First-principles data

| Formula | Symmetry | System | Method | Calculated band gap [eV] | lab value |
|---|---|---|---|---|---|
| P | Pm-3m | - | v2-sregTM | 0.00 | P (A17, Cmce): band gap = 0.3 eV |
| orthorhombic Sb2TeO6 | #41 | - | DSH | 2.06 | - |
| In3PAs2 | Imm2 | +0.8% biaxial strain in the (001) plane | DFT-PBEsol | 0.00 | unstrained In3PAs2 (alloy, F-43m): band gap = 0.7 eV (0 K, transmission edge and photoluminescence) |
| monoclinic Pb2Te3 | #15 | - | M06-SX | 0.83 | - |
| trigonal Au7PdCu | #149 | - | AM05 | 0.00 | - |
| tetragonal CO2 | #136 | P41212 starting geometry | evGW0@r2SCAN | 11.00 | - |
| tetragonal MoGd2O6 | #121 | - | hybrid DFT (HSE06) | 4.71 | MoGd2O6 (C2/c): band gap = 3.28 eV (powder, absorption edge from reflection spectrum) |
| hexagonal SrHOF | #186 | - | hybrid DFT (HSE06) | 6.46 | - |
| BaCa3Se4 | I4/mmm | - | DFT-PBEsol | 1.76 | - |
| monoclinic C28H22O2S4 | #14 | at 1 GPa | HSE06+D3(BJ) | 1.63 | - |
| tetragonal V4W | #87 | cell parameters taken from WCr4 | DFT-PBEsol | 0.00 | - |
| monoclinic CuRuCaSi2 | #5 | - | HISS | 0.00 | - |
| tetragonal In2B2PSb3 | #115 | - | DFT-PBEsol | 0.00 | - |
| trigonal Al5Ni4Co | #156 | -3.6% isotropic strain within the (0001) plane | DFT (r2SCAN) | 0.00 | - |
| orthorhombic SnPb3S3Te | #38 | - | DFT (LDA) | 0.00 | - |
| monoclinic CrBiI6 | #5 | - | DD-RSH-CAM | 2.23 | - |
| C5H6O2 | P21/c | at 3 GPa | HSE06+D3(BJ) | 3.88 | - |
| Mn2Fe3Al4 | P-3m1 | - | DFT (LDA) | 0.00 | - |
| fcc Co | - | UUDD spin arrangement | GW (G₀W₀@PBEsol) | 0.00 | Co (A1, Fm-3m): band gap = 0 eV (metallic, no gap) |
| rhombohedral CdCrO2 | #166 | - | PBEsol+DMFT | 0.00 | - |
| tetragonal AlK3F6 | #87 | - | DFT (LDA) | 6.20 | - |
| ZrNi3Si2 | C2/m | - | HISS | 0.00 | - |
| tetragonal SnSc2 | #129 | - | HSE03 | 0.00 | - |
| Mg2NiGaO6 | R3 | +0.5% biaxial strain in the (0001) plane | DFT (r2SCAN) | 0.00 | - |